Task: estimate the PET-MAD-S 1.6 (machine-learned potential) result for barium zirconium titanium oxide (Ba₃ZrTi₂O₉) (No. 123) (+1% biaxial strain in the (001) plane).
Answer: average volume per atom 14 Å³ per atom

Q: What does MACE-MPA-0 (machine-learned potential) give for MnCo intermetallic (No. 166) (+1% uniaxial strain along [11-20])?
A: The average volume per atom is 11 Å³ per atom.

Q: What does PET-OMat-S (machine-learned potential) give for strontium hafnium tin selenide (Sr₂HfSnSe₆) (No. 12) (at 1.5 GPa)?
A: The average volume per atom is 28 Å³ per atom.

Q: What does GGA-PBE give for H2ZrMoO6 (R-3)?
A: The average volume per atom is 9 Å³ per atom.

Task: estimate the r²SCAN result for Rb₂BiPb₃ intermetallic (No. 166).
Answer: average volume per atom 37 Å³ per atom

Task: estimate the r²SCAN result for Cd₂Zn₂S₃Se (No. 160) (-1.5% uniaxial strain along [0001]).
Answer: average volume per atom 23 Å³ per atom

Q: What does revPBE give for α-quartz silica?
A: The average volume per atom is 14 Å³ per atom.
In the lab, SiO2 (P3221) shows a volume of 12.54 Å³/atom (diffraction).

Task: estimate the GGA-PBE result for WN₂ (tungsten dinitride) (No. 194).
Answer: average volume per atom 10 Å³ per atom
Experimentally, WN2 (R-3m) has a volume of 13.18 Å³/atom (diffraction).

Q: What does LAK give for lanthanum palladium boride (LaPd₃B) (No. 221)?
A: The average volume per atom is 18 Å³ per atom.
When LaPd3B (Pm-3m) is measured, the volume is 15.13 Å³/atom (diffraction).

Task: estimate the SevenNet-0 (machine-learned potential) result for Cu₂FeSiTe₄ (No. 42) (-0.8% biaxial strain in the (001) plane).
Answer: average volume per atom 27 Å³ per atom

Task: estimate the DFT-LDA result for Ge₂Sc₂Te₅ (No. 164) (+2.4% biaxial strain in the (0001) plane).
Answer: average volume per atom 28 Å³ per atom

Task: estimate the MACE-MPA-0 (machine-learned potential) result for tantalum tin telluride (Ta₃SnTe₆) (No. 193).
Answer: average volume per atom 30 Å³ per atom